Computed values

CsCd4P3 (cesium cadmium phosphide) in P4/mmm by DFT-HSE06 => calculated Eg^dir 1.034 eV
CaCO3 in R32 by DFT-HSE06 => calculated Eg^dir 7.359 eV
AuAlS2 in C2/c, -1.5% biaxial strain in the (001) plane by SCAN => calculated Eg^dir 1.444 eV
Li2CdGeBr6 in R3, on the lattice of Li2CdSnBr6 by DFT-r2SCAN => calculated Eg^dir 3.012 eV
ordered Mg0.8Hg0.2S0.4Se0.6 in R3m, +3.6% shear strain between [11-20] and [0001] by DFT-HSE06 => calculated Eg^dir 1.688 eV, energy relative to the unstrained structure 1.646 meV/atom, tangential stress 0.576 GPa
CsSnTeS2 in P1 by r²SCAN+SOC => calculated Eg^dir 1.490 eV
tetragonal YNbO4 in I41/a, -1.5% uniaxial strain along [001] by DFT-HSE06 => calculated Eg^dir 5.604 eV; vs experimental value: unstrained YNbO4 (monoclinic fergusonite, C2/c): band gap = 4.55 eV (powder, UV-vis diffuse reflectance)
Sn3SeS5 in R3, -2.25% uniaxial strain along [11-20], other dimensions held by GW (G₀W₀@r²SCAN) => calculated Eg^dir 2.372 eV
hexagonal LiO in P63/mmc, -0.8% biaxial strain in the (0001) plane by DFT-HSE06 => calculated Eg^dir 4.235 eV; vs experimental value: unstrained LiO (P63/mmc): optical gap = 3.0 eV (powder, 295 K, UV/Vis diffuse reflectance)
In6AsP3Sb2 in P1 by HSE12s => calculated Eg^dir 0.515 eV
Bi2Sb4O8S in P-1 by r²SCAN+D4 => calculated Eg^dir 2.298 eV
BaBi2S4 (barium bismuth sulfide) in R-3m by GAM => calculated Eg^dir 1.275 eV
Ca2Hf3O8 in C2/m, +1.5% shear strain between [100] and [010] by DFT-HSE06 => calculated Eg^dir 5.988 eV
Zn6S2TeSe3 in P1, -0.75% uniaxial strain along [001] by DFT-HSE06 => calculated Eg^dir 2.469 eV
GaHCl in I4/mmm by DFT-HSE06 => calculated Eg^dir 3.983 eV
Li2SrI4 (lithium strontium iodide) in C2/m by DFT (LDA) => calculated Eg^dir 3.735 eV